{"formula": "SnHg₅S₆", "sg": "P2/m", "xc": "r2SCAN", "remark": "doubtful", "ΔEf [eV/atom]": -0.15}
{"formula": "BiAlO₃", "sg": "P2₁/m", "xc": "MACE-MPA-0 (machine-learned potential)", "ΔEf [eV/atom]": -2.24}
{"formula": "YCuSTe", "sg": "R3̄m", "xc": "PET-OMAD-S (machine-learned potential)", "remark": "doubtful: it includes the strain energy of another functional's geometry", "ΔEf [eV/atom]": -1.15}
{"formula": "Ru2NiCuAl6", "sg": "Amm2", "xc": "PET-OMat-S (machine-learned potential)", "ΔEf [eV/atom]": -0.46}
{"formula": "Cd₅Hg₃S₈", "sg": "P3m1", "case": "P3m1 ordered phase, 12% dissimilar pairs", "xc": "BEEF-vdW", "ΔEf [eV/atom]": -0.45}
{"formula": "WV₂C", "sg": "Cmcm", "xc": "MS-B86bl", "remark": "doubtful: it includes the strain energy of another functional's geometry", "ΔEf [eV/atom]": -0.26}
{"formula": "MgLi₂PbS₄", "sg": "I4̄2m", "xc": "MACE-MPA-0 (machine-learned potential)", "ΔEf [eV/atom]": -0.89}
{"formula": "Pt3Au5", "sg": "Cmmm", "xc": "PET-MAD-S 1.6 (machine-learned potential)", "remark": "doubtful: it relaxed to a cell whose proportions differ from the given one's by over 8%", "ΔEf [eV/atom]": 0.05}
{"formula": "BaCaZn₄As₄", "sg": "Cmmm", "xc": "r2SCAN", "ΔEf [eV/atom]": -0.72}
{"formula": "Sn₃PtS₃Se₅", "sg": "P3m1", "xc": "HSE06", "remark": "doubtful: it includes the strain energy of another functional's geometry", "ΔEf [eV/atom]": -0.38}
{"formula": "Na₂LiSbTe₄", "sg": "I4̄", "xc": "SevenNet-l3i5 (machine-learned potential)", "ΔEf [eV/atom]": -0.55}
{"formula": "KRb₅Ag₂Br₄", "sg": "C2/m", "xc": "PBEsol", "ΔEf [eV/atom]": -1.12}
{"formula": "MgAs2O6", "sg": "P-31m", "xc": "PBEsol", "ΔEf [eV/atom]": -1.74}
{"formula": "Ca5PdAu4", "sg": "P4/mmm", "xc": "PET-OMAD-S (machine-learned potential)", "ΔEf [eV/atom]": -0.72}
{"formula": "Cs4Mg2SnSi", "sg": "Amm2", "xc": "HSE06", "ΔEf [eV/atom]": -0.05}
{"formula": "TiPt₂S₂Se₄", "sg": "P3m1", "xc": "r2SCAN+rVV10", "remark": "doubtful: it includes the strain energy of another functional's geometry", "ΔEf [eV/atom]": -0.77}
{"formula": "TaAl₂O₄", "sg": "Imma", "xc": "SevenNet-0 (machine-learned potential)", "ΔEf [eV/atom]": -2.33}
{"formula": "HgSe", "sg": "P63/mmc", "xc": "r2SCAN", "ΔEf [eV/atom]": -0.13, "measured": "HgSe (F-43m): formation enthalpy = -0.2244 eV/atom (298 K)"}
{"formula": "MgTi₂Ga", "sg": "I4̄m2", "xc": "r2SCAN", "ΔEf [eV/atom]": -0.10}
{"formula": "Hf₃GeN₂", "sg": "P6₃/mmc", "xc": "MACE-MPA-0 (machine-learned potential)", "ΔEf [eV/atom]": -1.35}
{"formula": "Ti₂Co₂SiGe", "sg": "Pmc2₁", "case": "Pmc21 ordered phase, 25% dissimilar pairs", "xc": "r2SCAN+rVV10", "remark": "doubtful: it includes the strain energy of another functional's geometry", "ΔEf [eV/atom]": -0.69}
{"formula": "Mn₂B₂Ga", "sg": "Cmmm", "xc": "PET-OMat-S (machine-learned potential)", "ΔEf [eV/atom]": -0.32}
{"formula": "Fe₄IrCoGe₂", "sg": "P4̄m2", "xc": "r2SCAN", "ΔEf [eV/atom]": -0.12}
{"formula": "Pb2ScTaO6", "sg": "P4/mmm", "xc": "SevenNet-0+D3(BJ) (machine-learned potential)", "ΔEf [eV/atom]": -2.42}
{"formula": "HfNb₅WN₇", "sg": "I4mm", "xc": "r2SCAN", "ΔEf [eV/atom]": -1.15}
{"formula": "Cu2SnS2Te", "sg": "Imm2", "xc": "mBEEF", "remark": "doubtful: it includes the strain energy of another functional's geometry", "ΔEf [eV/atom]": -0.26}
{"formula": "GaIn₅P₃Sb₃", "sg": "Pmm2", "xc": "LDA", "remark": "doubtful: it includes the strain energy of another functional's geometry", "ΔEf [eV/atom]": -0.14}
{"formula": "Sr₄Ni₃As", "sg": "Pmm2", "xc": "r2SCAN", "ΔEf [eV/atom]": -0.31}
{"formula": "Hf₃ZrIn₂C₂", "sg": "P3̄m1", "case": "P3̄m1 ordered phase, 0% dissimilar pairs", "xc": "PET-OMat-S (machine-learned potential)", "ΔEf [eV/atom]": -0.74}
{"formula": "HfTaNb₂W₄", "sg": "C2/m", "xc": "r2SCAN", "ΔEf [eV/atom]": 0.03}
{"formula": "Mg2Cu", "sg": "Fm-3m", "xc": "HSE06", "remark": "doubtful: it includes the strain energy of another functional's geometry", "ΔEf [eV/atom]": 0.08, "measured": "Mg2Cu (Fddd): formation enthalpy = -28.65 kJ/mol (calorimetry)"}
{"formula": "Ga₂Al₄AsP₅", "sg": "P3m1", "xc": "PET-OMAD-S (machine-learned potential)", "ΔEf [eV/atom]": -0.48}